Computed values

Q: What does BEEF-vdW give for Ga2 Ge1 Na2 S6 (Fdd2)?
A: The calculated band gap is 2.6 eV.
Experimentally, it has a band gap of 3.29 eV (orthorhombic).

Task: estimate the CAM-B3LYP result for chalcopyrite LiInTe₂ (r2SCAN+rVV10 optimized structure).
Answer: calculated band gap 4.7 eV
As measured, LiInTe2 (I-42d) has a band gap of 1.46 eV (chalcopyrite).

Q: What does BLYP give for Nd10 O1 Se14 (I4₁/acd) (remark: 4f levels left out)?
A: The calculated band gap is 1.5 eV.

Q: What does PBE0 give for ε-TeI₄?
A: The calculated band gap is 3.4 eV.

Q: What does PBE0 give for In1 P2 Se6 Tl1 (P-1) (r2SCAN+rVV10 optimized structure) (remark: it relaxed far from the starting structure)?
A: The calculated band gap is 2.8 eV.

Task: estimate the HSE06 with spin-orbit coupling result for ZrSiO4 (I41/amd) (on the r2SCAN structure).
Answer: calculated band gap 6.5 eV
In the lab, it shows a band gap of 6.5 eV (body-centred tetragonal, approximate).

Task: estimate the QSGW result for orthorhombic SiSe₂ (Ibam) (r2SCAN+rVV10 optimized structure).
Answer: calculated band gap 4.0 eV
Experimentally, SiSe2 (phase not stated) has a band gap of 2.4 eV.

Task: estimate the HSEsol result for minium (Pb₃O₄).
Answer: calculated band gap 2.2 eV
In the lab, it shows a band gap of 2.14 eV (red lead).

Task: estimate the G0W0@r2SCAN, plus r2SCAN's shift by spin-orbit coupling result for Cs2CuNbSe4 (Fddd) (on the r2SCAN+rVV10 structure).
Answer: calculated band gap 2.8 eV

Q: What does HSEsol give for Nd1 O4 P1 (P2₁/c) (remark: 4f levels left out)?
A: The calculated band gap is 7.5 eV.

Q: What does BEEF-vdW give for cubic SrF2 (Fm-3m)?
A: The calculated band gap is 6.8 eV.

Q: What does G0W0@PBE give for LiGaSe2 (Pna21) (on the r2SCAN structure)?
A: The calculated band gap is 3.5 eV.
Experiment gives it a band gap of 3.3 eV (powder, diffuse reflectance).

Task: estimate the DD-RSH-CAM with spin-orbit coupling result for BaHgSe2 (Pmc21) (on the r2SCAN+rVV10 structure).
Answer: calculated band gap 1.8 eV
In the lab, it shows a band gap of 1.56 eV (optical diffuse reflectance spectroscopy).

Task: estimate the rev-vdW-DF2 result for B2 Bi2 O7 Zn1 (Pba2).
Answer: calculated band gap 2.5 eV
As measured, B2 Bi2 O7 Zn1 (phase not stated) has a band gap of 3.03 eV.

Q: What does HSE06 with spin-orbit coupling give for As1 Na1 Se2 (Pbca) (r2SCAN+rVV10 optimized structure)?
A: The calculated band gap is 1.6 eV.
In the lab, As1 Na1 Se2 (Pc) shows an optical gap of 1.87 eV (roughly, from a Tauc plot that assumes a direct gap, at room temperature, by diffuse reflectance, on a powder).

Task: estimate the G0W0@r2SCAN result for orthorhombic BaBr2 (Pnma) (on the r2SCAN+rVV10 structure).
Answer: calculated band gap 6.8 eV